First-principles data

Q: What does r²SCAN+rVV10 give for GeNb2O7 (C2)?
A: The calculated smallest valence-to-conduction band separation at the same k-point is 3.56 eV.

Q: What does r²SCAN+U give for potassium ferrite (P212121)?
A: The calculated smallest valence-to-conduction band separation at the same k-point is 3.59 eV.

Task: estimate the HSE06 hybrid DFT result for CsYMo2O8 (Pccm).
Answer: calculated smallest valence-to-conduction band separation at the same k-point 5.00 eV

Task: estimate the r2SCAN meta-GGA result for Ca5GeP2 (Pnma).
Answer: calculated smallest valence-to-conduction band separation at the same k-point 0.55 eV

Q: What does HSE06+D3 give for C26H26O2N10S14 (P-1)?
A: The calculated smallest valence-to-conduction band separation at the same k-point is 2.03 eV and the energy relative to competing phases is 288 meV/atom.

Task: estimate the r2SCAN meta-GGA result for Zn3WO6 (C2).
Answer: calculated smallest valence-to-conduction band separation at the same k-point 2.90 eV

Q: What does r²SCAN+U+rVV10 give for Bi2NiHfO6 (P-1)?
A: The calculated smallest valence-to-conduction band separation at the same k-point is 1.87 eV.

Task: estimate the r²SCANh result for CsInSiO4 (R-3).
Answer: calculated smallest valence-to-conduction band separation at the same k-point 4.40 eV, density 4.10 g/cm3 and energy relative to competing phases 145 meV/atom

Q: What does r²SCAN+rVV10 give for NaMgScTe3 (R3m)?
A: The calculated smallest valence-to-conduction band separation at the same k-point is 1.25 eV.

Task: estimate the HSE06 hybrid DFT result for ordered GaAs0.6P0.4 (Cmc21).
Answer: calculated smallest valence-to-conduction band separation at the same k-point 1.66 eV, density 4.82 g/cm3 and energy relative to competing phases 13 meV/atom
In the lab, GaAs0.6P0.4 (alloy, F-43m) shows a band gap of 1.91 eV (300 K).

Task: estimate the HSE06 hybrid DFT result for Tl2W2O7 (P-1).
Answer: calculated smallest valence-to-conduction band separation at the same k-point 4.43 eV and calculated energy gap including spin-orbit interaction 4.32 eV

Q: What does r²SCAN+rVV10 give for K2MoO3(O2) (P1) (treated as non-magnetic)?
A: The calculated smallest valence-to-conduction band separation at the same k-point is 3.18 eV.